[HSE06] calcite-type GaBO3 [R-3c, rhombohedral]: average volume per atom = 8.6 A^3/atom; vs experimental value: volume 8.53 Å³/atom (100 K, diffraction)
[r2SCAN] Pd9Te4 [P21/c, monoclinic]: average volume per atom = 18.2 A^3/atom; vs experimental value: volume 17.66 Å³/atom (diffraction)
[r2SCAN] MnGe2Se4 [R-3m, rhombohedral]: average volume per atom = 22.5 A^3/atom
[r²SCAN+rVV10] MgCr2O4 [Fd-3m, cubic]: average volume per atom = 10.3 A^3/atom; vs experimental value: volume 10.33 Å³/atom (diffraction)
[r²SCANh] Mn2Te3O8 [C2/c, monoclinic]: average volume per atom = 15.7 A^3/atom; vs experimental value: volume 15.67 Å³/atom (diffraction)
[r2SCAN] La3Rh4Si4 [Immm, orthorhombic]: average volume per atom = 19.6 A^3/atom
[r2SCAN] HgZnGeS4 [I-4]: average volume per atom = 22.4 A^3/atom
[r²SCAN+U] Bi2NiMnO6 [P21/c]: average volume per atom = 11.6 A^3/atom
[r2SCAN] Ti2Ta3B6 [Cmmm]: average volume per atom = 10.3 A^3/atom
[r2SCAN] LaPtO3 [Pbcm]: average volume per atom = 15.0 A^3/atom
[HSE06] CuAlSiSe4 [I-4, tetragonal]: average volume per atom = 23.6 A^3/atom
[r2SCAN] TbNb2N4 [Cmcm, orthorhombic]: average volume per atom = 11.8 A^3/atom